## carbon oxysulfide (COS) in R3m, at 1.5 GPa
MACE-MPA-0+D3(BJ) (machine-learned potential) results
remark: without LO-TO splitting
maximum zone-center phonon frequency (no LO-TO splitting): 1996 cm^-1
observed: COS (R3m): highest zone-centre phonon 2004 cm⁻¹ (film, 65 K, infrared transmission at normal incidence)